tetragonal calcium titanium oxide (P4mm) / r²SCAN (remark: doubtful: two programs disagree under PBEsol) / total (electronic + ionic) dielectric constant 44.7; vs lab value: CaTiO3 (perovskite, Pnma): static permittivity 165 (298 K)
Cd2AsCl (P3m1), -3.6% biaxial strain in the (0001) plane / GGA-PBE / total energy per atom referenced to zero strain 22.14 meV per atom / average in-plane normal stress (+ tensile, − compressive) -3.119 GPa
RbAlO2 (Fd-3m) / r²SCAN / volume per atom 16.3 A^3/atom; vs lab value: volume 15.47 Å³/atom (diffraction)
trigonal TaZr3Hf2N6 (P3m1), -4.5% biaxial strain in the (0001) plane / GGA-PBE / calculated bandgap 0.00 eV
trigonal mercuric sulfide (P3221) / GGA-PBE (remark: without LO-TO splitting) / highest Γ-point phonon frequency 339 cm^-1; vs lab value: highest zone-centre phonon 347.6 cm⁻¹ (cinnabar, powder, Raman spectroscopy)
orthorhombic Pd3Co3Fe2 (Fmmm) / EAM (force field) / Voigt–Reuss–Hill shear modulus 56.96 GPa / Hill-averaged Young's modulus 154.3 GPa
HfGeO4 (P-4m2) / mBJ / calculated bandgap 2.49 eV
wurtzite BP (P63mc), at 5 GPa / WC (remark: without LO-TO splitting) / highest Γ-point phonon frequency 841 cm^-1; vs lab value: BP (zinc blende, F-43m) at ambient pressure: highest zone-centre phonon 794 cm⁻¹ (300 K, Raman scattering)